Compound, Symmetry, Case, Theory, Remark, Result, measured
YSiGe, "I-4m2, No. 119", 1 + 1 superlattice, PET-OMat-S (machine-learned potential), -, Voigt–Reuss–Hill shear modulus 22.83 GPa; Young's modulus (Voigt–Reuss–Hill average) 62.06 GPa; frequency of the highest optical mode at Γ in the computed cell 366.9 1/cm; Poisson's ratio from the Hill-averaged bulk and shear moduli 0.359; longitudinal acoustic velocity (polycrystalline average) 4.524 km s⁻¹; transverse sound velocity vt of the polycrystalline aggregate 2.121 km s⁻¹, -
zinc-blende CdSe, -, -, DFT (LDA), -, Voigt–Reuss–Hill shear modulus 16.75 GPa; Young's modulus (Voigt–Reuss–Hill average) 45.87 GPa; C11 71.16 GPa; C12 52.20 GPa; C44 24.51 GPa; Poisson's ratio from the Hill-averaged bulk and shear moduli 0.369, "CdSe (F-43m): Young's modulus 53 GPa (film, on GaSb (211)B substrate, nanoindentation); CdSe (P63mc): shear modulus 15 GPa (polycrystal, 298 K), Poisson's ratio 0.37"
Fe4Ti2SiGe, "P4/mmm, No. 123", 1 + 1 superlattice, PET-OMat-S+D3(BJ) (machine-learned potential), -, Voigt–Reuss–Hill shear modulus 150.2 GPa; Young's modulus (Voigt–Reuss–Hill average) 371.5 GPa; Poisson's ratio from the Hill-averaged bulk and shear moduli 0.237; longitudinal acoustic velocity (polycrystalline average) 7.546 km s⁻¹; transverse sound velocity vt of the polycrystalline aggregate 4.432 km s⁻¹; ΘD (elastic) 649.9 K, -
Sr2Fe2Bi2N, "C2/m, No. 12", -, PET-OMat-S (machine-learned potential), not the ground state, Voigt–Reuss–Hill shear modulus 19.12 GPa; Young's modulus (Voigt–Reuss–Hill average) 50.35 GPa; frequency of the highest optical mode at Γ in the computed cell 878.0 1/cm; Poisson's ratio from the Hill-averaged bulk and shear moduli 0.317; longitudinal acoustic velocity (polycrystalline average) 3.116 km s⁻¹; transverse sound velocity vt of the polycrystalline aggregate 1.614 km s⁻¹, -
Zn4S2TeSe, "P2221, No. 17", 2 + 2 superlattice, Stillinger-Weber (force field), -, Voigt–Reuss–Hill shear modulus 34.78 GPa; Young's modulus (Voigt–Reuss–Hill average) 91.69 GPa; Poisson's ratio from the Hill-averaged bulk and shear moduli 0.318; longitudinal acoustic velocity (polycrystalline average) 5.191 km s⁻¹; transverse sound velocity vt of the polycrystalline aggregate 2.680 km s⁻¹; ΘD (elastic) 315.0 K, -
Ti2Nb2MoCo3, "P4/mmm, No. 123", 4 + 4 superlattice, PET-OMat-S (machine-learned potential), -, Voigt–Reuss–Hill shear modulus 51.36 GPa; Young's modulus (Voigt–Reuss–Hill average) 139.9 GPa; C11 241.9 GPa; C12 146.1 GPa; C13 124.2 GPa; C33 243.7 GPa, -
Eu2Zn2SiGe, "P-6m2, No. 187", 1 + 1 superlattice, MACE-MPA-0 (machine-learned potential), -, Voigt–Reuss–Hill shear modulus 33.71 GPa; Young's modulus (Voigt–Reuss–Hill average) 82.48 GPa; frequency of the highest optical mode at Γ in the computed cell 253.7 1/cm; Poisson's ratio from the Hill-averaged bulk and shear moduli 0.223; longitudinal acoustic velocity (polycrystalline average) 3.798 km s⁻¹; transverse sound velocity vt of the polycrystalline aggregate 2.266 km s⁻¹, -
La2AlFeO6, "Fm-3m, No. 225", 1 + 1 superlattice, MACE-MPA-0 (machine-learned potential), -, Voigt–Reuss–Hill shear modulus 97.93 GPa; Young's modulus (Voigt–Reuss–Hill average) 244.8 GPa; Poisson's ratio from the Hill-averaged bulk and shear moduli 0.250; longitudinal acoustic velocity (polycrystalline average) 6.712 km s⁻¹; transverse sound velocity vt of the polycrystalline aggregate 3.875 km s⁻¹; ΘD (elastic) 565.4 K, -
AlGaN2, "R3m, No. 160", 2 + 2 superlattice, DFT-PBEsol, -, Voigt–Reuss–Hill shear modulus 112.3 GPa; Young's modulus (Voigt–Reuss–Hill average) 282.7 GPa; Poisson's ratio from the Hill-averaged bulk and shear moduli 0.259; Vickers hardness predicted by an empirical model 16.96 GPa; longitudinal acoustic velocity (polycrystalline average) 8.532 km s⁻¹; transverse sound velocity vt of the polycrystalline aggregate 4.868 km s⁻¹, -
La4Se3S3, "P-1, No. 2", 2 + 2 superlattice, PET-OMat-S (machine-learned potential), -, Voigt–Reuss–Hill shear modulus 23.34 GPa; Young's modulus (Voigt–Reuss–Hill average) 61.30 GPa; Poisson's ratio from the Hill-averaged bulk and shear moduli 0.313; longitudinal acoustic velocity (polycrystalline average) 4.101 km s⁻¹; transverse sound velocity vt of the polycrystalline aggregate 2.140 km s⁻¹; ΘD (elastic) 232.2 K, -
HfNiAuSi2, I-4m2, -, PET-OMat-S (machine-learned potential), -, Voigt–Reuss–Hill shear modulus 42.36 GPa; Young's modulus (Voigt–Reuss–Hill average) 116.5 GPa; C11 181.6 GPa; C12 138.0 GPa; C13 134.5 GPa; C33 239.9 GPa, -
Ta2Pd5Ir5, "P2/c, No. 13", 2 + 2 superlattice, PET-OMAD-S (machine-learned potential), -, Voigt–Reuss–Hill shear modulus 129.8 GPa; Young's modulus (Voigt–Reuss–Hill average) 333.0 GPa; Poisson's ratio from the Hill-averaged bulk and shear moduli 0.283; longitudinal acoustic velocity (polycrystalline average) 4.950 km s⁻¹; transverse sound velocity vt of the polycrystalline aggregate 2.724 km s⁻¹; ΘD (elastic) 369.2 K, -
LiCo2Si, "Fm-3m, No. 225", -, SevenNet-0 (machine-learned potential), -, Voigt–Reuss–Hill shear modulus 65.94 GPa; Young's modulus (Voigt–Reuss–Hill average) 174.8 GPa; C11 217.3 GPa; C12 141.5 GPa; C44 95.53 GPa; Poisson's ratio from the Hill-averaged bulk and shear moduli 0.325, -
MoWPt2Pd2, "Pmm2, No. 25", 1 + 1 superlattice, MACE-MPA-0 (machine-learned potential), -, Voigt–Reuss–Hill shear modulus 123.9 GPa; Young's modulus (Voigt–Reuss–Hill average) 322.5 GPa; Poisson's ratio from the Hill-averaged bulk and shear moduli 0.301; longitudinal acoustic velocity (polycrystalline average) 5.229 km s⁻¹; transverse sound velocity vt of the polycrystalline aggregate 2.789 km s⁻¹; ΘD (elastic) 373.4 K, -
ZrTiTa2Co2, "Cmmm, No. 65", 1 + 1 superlattice, EAM (force field), -, Voigt–Reuss–Hill shear modulus 38.59 GPa; Young's modulus (Voigt–Reuss–Hill average) 106.4 GPa; Poisson's ratio from the Hill-averaged bulk and shear moduli 0.379; longitudinal acoustic velocity (polycrystalline average) 4.338 km s⁻¹; transverse sound velocity vt of the polycrystalline aggregate 1.915 km s⁻¹; ΘD (elastic) 253.9 K, -
WPtPd, "Imm2, No. 44", -, MACE-MPA-0 (machine-learned potential), -, Voigt–Reuss–Hill shear modulus 131.5 GPa; Young's modulus (Voigt–Reuss–Hill average) 343.6 GPa; frequency of the highest optical mode at Γ in the computed cell 185.8 1/cm; Poisson's ratio from the Hill-averaged bulk and shear moduli 0.307; longitudinal acoustic velocity (polycrystalline average) 5.186 km s⁻¹; transverse sound velocity vt of the polycrystalline aggregate 2.739 km s⁻¹, -
Cr3Au, "Pm-3n, No. 223", -, SevenNet-0 (machine-learned potential), -, Voigt–Reuss–Hill shear modulus 33.40 GPa; Young's modulus (Voigt–Reuss–Hill average) 94.44 GPa; C11 265.6 GPa; C12 141.7 GPa; C44 21.51 GPa; frequency of the highest optical mode at Γ in the computed cell 231.4 1/cm, -
SrCaAu2Bi2, P3m1, 1 + 1 superlattice, SevenNet-0 (machine-learned potential), -, Voigt–Reuss–Hill shear modulus 12.38 GPa; Young's modulus (Voigt–Reuss–Hill average) 33.62 GPa; frequency of the highest optical mode at Γ in the computed cell 121.5 1/cm; Poisson's ratio from the Hill-averaged bulk and shear moduli 0.358; longitudinal acoustic velocity (polycrystalline average) 2.472 km s⁻¹; transverse sound velocity vt of the polycrystalline aggregate 1.164 km s⁻¹, -
2H-GeC, -, -, DFT (r2SCAN), -, Voigt–Reuss–Hill shear modulus 162.3 GPa; Young's modulus (Voigt–Reuss–Hill average) 378.4 GPa; C11 428.1 GPa; C12 91.16 GPa; C13 44.29 GPa; C33 483.2 GPa, -
CuAuAgIn, "P21/m, No. 11", 2 + 2 superlattice, PET-OMAD-S (machine-learned potential), -, Voigt–Reuss–Hill shear modulus 28.39 GPa; Young's modulus (Voigt–Reuss–Hill average) 78.46 GPa; Poisson's ratio from the Hill-averaged bulk and shear moduli 0.382; longitudinal acoustic velocity (polycrystalline average) 3.495 km s⁻¹; transverse sound velocity vt of the polycrystalline aggregate 1.528 km s⁻¹; ΘD (elastic) 201.8 K, -
Cu3Ni3Li2, "R-3m, No. 166", 1 + 1 superlattice, MACE-MPA-0 (machine-learned potential), -, Voigt–Reuss–Hill shear modulus 48.42 GPa; Young's modulus (Voigt–Reuss–Hill average) 126.8 GPa; Poisson's ratio from the Hill-averaged bulk and shear moduli 0.310; longitudinal acoustic velocity (polycrystalline average) 5.049 km s⁻¹; transverse sound velocity vt of the polycrystalline aggregate 2.651 km s⁻¹; ΘD (elastic) 391.4 K, -
W4RuRhAg2, "Pmma, No. 51", 2 + 2 superlattice, PET-MAD-S 1.6 (machine-learned potential), -, Voigt–Reuss–Hill shear modulus 66.77 GPa; Young's modulus (Voigt–Reuss–Hill average) 183.4 GPa; Poisson's ratio from the Hill-averaged bulk and shear moduli 0.373; longitudinal acoustic velocity (polycrystalline average) 4.590 km s⁻¹; transverse sound velocity vt of the polycrystalline aggregate 2.063 km s⁻¹; ΘD (elastic) 279.1 K, -
Nb2V2PdIn, "Cmm2, No. 35", 2 + 2 superlattice, PET-OMAD-S (machine-learned potential), -, Voigt–Reuss–Hill shear modulus 46.93 GPa; Young's modulus (Voigt–Reuss–Hill average) 128.1 GPa; Poisson's ratio from the Hill-averaged bulk and shear moduli 0.365; longitudinal acoustic velocity (polycrystalline average) 4.999 km s⁻¹; transverse sound velocity vt of the polycrystalline aggregate 2.304 km s⁻¹; ΘD (elastic) 307.1 K, -
fluorite-type SnO2, Fm-3m, -, DFT (r2SCAN), -, Voigt–Reuss–Hill shear modulus 68.20 GPa; Young's modulus (Voigt–Reuss–Hill average) 186.0 GPa; C11 558.2 GPa; C12 62.67 GPa; C44 17.00 GPa; Poisson's ratio from the Hill-averaged bulk and shear moduli 0.364, "SnO2 (P42/mnm): shear modulus 101.8 GPa (single crystal, average of measured elastic constants), Young's modulus 263 GPa (298 K), Poisson's ratio 0.29 (298 K)"
zinc-blende HgSe, -, -, CHGNet 0.3.0 (machine-learned potential), -, Voigt–Reuss–Hill shear modulus 2.14 GPa; Young's modulus (Voigt–Reuss–Hill average) 6.31 GPa; C11 45.96 GPa; C12 44.32 GPa; C44 3.96 GPa; Poisson's ratio from the Hill-averaged bulk and shear moduli 0.476, "shear modulus 14.8 GPa (isotropic average of measured elastic constants), C11 69 GPa (0 K, 10 MHz ultrasonic pulse-echo), C12 43.07 GPa (300 K, 10 MHz ultrasonic pulse-echo), C44 22.01 GPa (300 K, 10 MHz ultrasonic pulse-echo), Poisson's ratio 0.361 (isotropic average of measured elastic constants)"
Ta5Nb5Ru2, "P2/c, No. 13", 2 + 2 superlattice, PET-OMAD-S (machine-learned potential), -, Voigt–Reuss–Hill shear modulus 59.44 GPa; Young's modulus (Voigt–Reuss–Hill average) 161.3 GPa; Poisson's ratio from the Hill-averaged bulk and shear moduli 0.357; longitudinal acoustic velocity (polycrystalline average) 4.552 km s⁻¹; transverse sound velocity vt of the polycrystalline aggregate 2.146 km s⁻¹; ΘD (elastic) 280.5 K, -
ThPbS3, "P21/m, No. 11", -, MACE-MPA-0+D3(BJ) (machine-learned potential), -, Voigt–Reuss–Hill shear modulus 27.85 GPa; Young's modulus (Voigt–Reuss–Hill average) 72.85 GPa; frequency of the highest optical mode at Γ in the computed cell 310.1 1/cm; Poisson's ratio from the Hill-averaged bulk and shear moduli 0.308; longitudinal acoustic velocity (polycrystalline average) 3.742 km s⁻¹; transverse sound velocity vt of the polycrystalline aggregate 1.972 km s⁻¹, -
NaLiPbGeBr3Cl3, "R3, No. 146", 1 + 1 superlattice, PET-OMat-S (machine-learned potential), -, Voigt–Reuss–Hill shear modulus 5.92 GPa; Young's modulus (Voigt–Reuss–Hill average) 14.49 GPa; C11 18.16 GPa; C12 6.81 GPa; C13 4.23 GPa; C33 13.29 GPa, -
SrMg2Cu, Cmcm, -, PET-MAD-S 1.6 (machine-learned potential), -, Voigt–Reuss–Hill shear modulus 18.19 GPa; Young's modulus (Voigt–Reuss–Hill average) 45.94 GPa; frequency of the highest optical mode at Γ in the computed cell 238.7 1/cm; Poisson's ratio from the Hill-averaged bulk and shear moduli 0.263; longitudinal acoustic velocity (polycrystalline average) 4.156 km s⁻¹; transverse sound velocity vt of the polycrystalline aggregate 2.357 km s⁻¹, -
FeCo2Ni2, "P4/m, No. 83", 1 + 1 superlattice, MEAM (force field), -, Voigt–Reuss–Hill shear modulus 86.04 GPa; Young's modulus (Voigt–Reuss–Hill average) 226.5 GPa; Poisson's ratio from the Hill-averaged bulk and shear moduli 0.316; longitudinal acoustic velocity (polycrystalline average) 6.093 km s⁻¹; transverse sound velocity vt of the polycrystalline aggregate 3.159 km s⁻¹; ΘD (elastic) 470.3 K, -
ScInN2, Cmmm, 1 + 1 superlattice, PET-OMat-S (machine-learned potential), -, Voigt–Reuss–Hill shear modulus 36.57 GPa; Young's modulus (Voigt–Reuss–Hill average) 99.48 GPa; frequency of the highest optical mode at Γ in the computed cell 620.4 1/cm; Poisson's ratio from the Hill-averaged bulk and shear moduli 0.360; longitudinal acoustic velocity (polycrystalline average) 5.864 km s⁻¹; transverse sound velocity vt of the polycrystalline aggregate 2.741 km s⁻¹, -
CaSn2Se3, "P-3m1, No. 164", -, DFT-PBEsol, -, Voigt–Reuss–Hill shear modulus 30.40 GPa; Young's modulus (Voigt–Reuss–Hill average) 76.83 GPa; C11 90.99 GPa; C12 28.14 GPa; C13 41.91 GPa; C33 82.32 GPa, -